Compound  Symmetry  System  Theory  Remark  Volume [Å³ per atom]  expt.
w-BN  P63mc  +1% uniaxial strain along [11-20]  DFT-PBEsol  -  5.9  unstrained BN (F-43m): volume = 5.91 Å³/atom (diffraction)
BaCd2PAs  P4mm  -  DFT-r2SCAN  -  30.1  -
HfNiSi (hafnium nickel silicide)  F-43m  external pressure of 16 GPa  MACE-MPA-0 (machine-learned potential)  -  14.8  -
Li3Cu4NbO8  C2/m  +1.2% uniaxial strain along [001]  DFT-PBEsol  -  9.6  -
NiAs  Cmc21  -  revPBE  doubtful  15.0  volume = 14.27 Å³/atom (diffraction)
rock-salt scandium monoarsenide  -  (001) biaxial strain, ε = +1%  PET-OMat-S (machine-learned potential)  -  21.0  unstrained ScAs (Fm-3m): volume = 20.39 Å³/atom (diffraction)
Zr3TiN4  R-3m  -2% biaxial strain in the (0001) plane  PET-OMat-S (machine-learned potential)  -  11.3  -
Li2InSb (lithium indium antimonide)  P4/mmm  (001) biaxial strain, ε = +1.6%  PET-OMat-S (machine-learned potential)  -  20.8  -
intermetallic WMoCuAl5  P4/mmm  -  EAM (force field)  -  16.2  -
SiGe  P3m1  -  SevenNet-l3i5 (machine-learned potential)  -  22.0  -
Cd2ZnSSe2  Cm  (100) biaxial strain, ε = -1%  DFT-r2SCAN  -  25.4  -
sodium tetrahydroxoborate (NaH4BO4)  P21/c  external pressure of 2 GPa  PBE+D3(BJ)  -  8.1  NaH4BO4 (P21/c) at ambient pressure: volume = 8.88 Å³/atom (diffraction)
rock-salt TiC  Fm-3m  -  r2SCAN+rVV10  -  10.1  volume = 10.13 Å³/atom (diffraction)
PbHfO2S  P4/mmm  external pressure of 3 GPa  DFT-PBE  -  17.2  -
zinc-blende gallium bismide  F-43m  -  DFT-PBE  -  33.5  -
V3B4 (vanadium boride)  Immm  (001) biaxial strain, ε = -0.8%  optB88-vdW  -  8.4  unstrained V3B4 (Immm): volume = 8.52 Å³/atom (diffraction)